First-principles data

TiW4 (space group I4/m, #87) by DFT-PBEsol -> density of states N(E) averaged over approximately EF ± 0.2 eV 0.553 states/eV per atom
Ca2Zn3Al (space group P63/mmc, #194), (10-10) surface plane, film 14.5 angstroms in thickness by DFT-PBEsol (remark: doubtful) -> density of states N(E) averaged over approximately EF ± 0.2 eV 0.386 states/eV per atom
Mg2Sc2Pt3 (space group R-3m, #166), (10-11) surface plane, film 11.6 angstroms in thickness by DFT (LDA) -> density of states N(E) averaged over approximately EF ± 0.2 eV 0.501 states/eV per atom
TaRh3, (111) film, about 11 Å thick, with Pd for the outermost Rh by WC -> density of states N(E) averaged over approximately EF ± 0.2 eV 0.771 states/eV per atom
Rh4CoNi5 (space group C2/m, #12), (100) surface plane, film 19.1 angstroms in thickness by DFT-PBEsol -> density of states N(E) averaged over approximately EF ± 0.2 eV 1.632 states/eV per atom, spin polarization P close to the Fermi level -18.44 %, largest atomic spin magnetic moment 1.806 Bohr magnetons
ZrCo2P2 (space group I4/mmm), (100) surface, 5.5 Å film by DFT-r2SCAN -> density of states N(E) averaged over approximately EF ± 0.2 eV 0.637 states/eV per atom, spin polarization P close to the Fermi level 13.96 %, largest atomic spin magnetic moment 0.391 Bohr magnetons
Sr2CaAu (space group Pnma, #62), (001) surface plane, film 10.7 angstroms in thickness by MS-PBEl -> density of states N(E) averaged over approximately EF ± 0.2 eV 0.893 states/eV per atom
Ta2AuAl (space group I4/mmm, #139), (100) surface plane, film 7.8 angstroms in thickness by DFT-PBEsol -> density of states N(E) averaged over approximately EF ± 0.2 eV 0.708 states/eV per atom
CaAgGe2 (space group Pnma, #62), (001) surface plane, film 11.1 angstroms in thickness by DFT-PBEsol -> density of states N(E) averaged over approximately EF ± 0.2 eV 0.301 states/eV per atom
1T-titanium ditelluride, freestanding sheet, thickness of 2 layers by rev-vdW-DF2 -> density of states N(E) averaged over approximately EF ± 0.2 eV 0.485 states/eV per atom
TiNi4 (space group I4/m, #87), (110) surface plane, film 11.9 angstroms in thickness by DFT-HSE06 -> density of states N(E) averaged over approximately EF ± 0.2 eV 0.659 states/eV per atom
VHf3NbC5 (space group Imm2, #44), (010) surface plane, film 4.5 angstroms in thickness by MGGAC (remark: doubtful) -> density of states N(E) averaged over approximately EF ± 0.2 eV 0.404 states/eV per atom
ZrPd2Cu (space group I4/mmm, #139) by WC -> density of states N(E) averaged over approximately EF ± 0.2 eV 0.394 states/eV per atom, mean Fermi velocity ⟨vF⟩ 5.133 10⁵ m/s
Y5PdIn4 (space group P4/mmm), (110) surface, 5.0 Å film by DFT-r2SCAN -> density of states N(E) averaged over approximately EF ± 0.2 eV 0.863 states/eV per atom
Ti5Co7 (space group P-3m1, #164), (10-10) surface plane, film 12.4 angstroms in thickness by DFT-r2SCAN (remark: doubtful) -> density of states N(E) averaged over approximately EF ± 0.2 eV 1.077 states/eV per atom, spin polarization P close to the Fermi level -37.03 %, largest atomic spin magnetic moment 1.706 Bohr magnetons
Mg2Ru2Sn, (100)-oriented slab, approximately 10 Å thick, indexed in the ordered unit cell, with Cd on the outermost Mg sites by DFT-PBEsol -> density of states N(E) averaged over approximately EF ± 0.2 eV 0.847 states/eV per atom, spin polarization P close to the Fermi level -8.82 %, largest atomic spin magnetic moment 0.270 Bohr magnetons
LaNiSi2 (space group R-3m, #166), (11-20) surface plane, film 3.9 angstroms in thickness by DFT-PBEsol -> density of states N(E) averaged over approximately EF ± 0.2 eV 0.908 states/eV per atom
Ni6GaAl5 (space group Cmmm), (010) surface, 6.1 Å film by DFT (LDA) (remark: doubtful) -> density of states N(E) averaged over approximately EF ± 0.2 eV 0.491 states/eV per atom
Fe5Ga (space group Cmmm, #65), (100) surface plane, film 7.8 angstroms in thickness by DFT-HSE06 -> density of states N(E) averaged over approximately EF ± 0.2 eV 0.284 states/eV per atom, spin polarization P close to the Fermi level -7.85 %, largest atomic spin magnetic moment 3.281 Bohr magnetons
Mg2LaZn2 (space group I4/mmm, #139), (100) surface plane, film 6.5 angstroms in thickness by DFT-HSE06 -> density of states N(E) averaged over approximately EF ± 0.2 eV 0.626 states/eV per atom
AgCu3Ni2Sn2 (space group R-3m, #166), (11-20) surface plane, film 4.3 angstroms in thickness by DFT-HSE06 (remark: doubtful) -> density of states N(E) averaged over approximately EF ± 0.2 eV 0.298 states/eV per atom
LaNi2Zn5, (010)-oriented slab, approximately 7 Å thick, indexed in the ordered unit cell, with Hg on the outermost Zn sites by DFT (LDA) (remark: doubtful) -> density of states N(E) averaged over approximately EF ± 0.2 eV 0.592 states/eV per atom
Ti4GaAlN2 (space group P-6m2), (11-20) surface, 7.4 Å film by BEEF-vdW -> density of states N(E) averaged over approximately EF ± 0.2 eV 0.651 states/eV per atom
manganese monogermanide (MnGe) (space group P6/mmm, #191) by DFT-r2SCAN -> density of states N(E) averaged over approximately EF ± 0.2 eV 0.312 states/eV per atom, spin polarization P close to the Fermi level -28.06 %, largest atomic spin magnetic moment 2.471 Bohr magnetons; vs observed: MnGe (B20 cubic, P213): ordered moment 1.83 μB (for Mn, 10 K, neutron powder diffraction)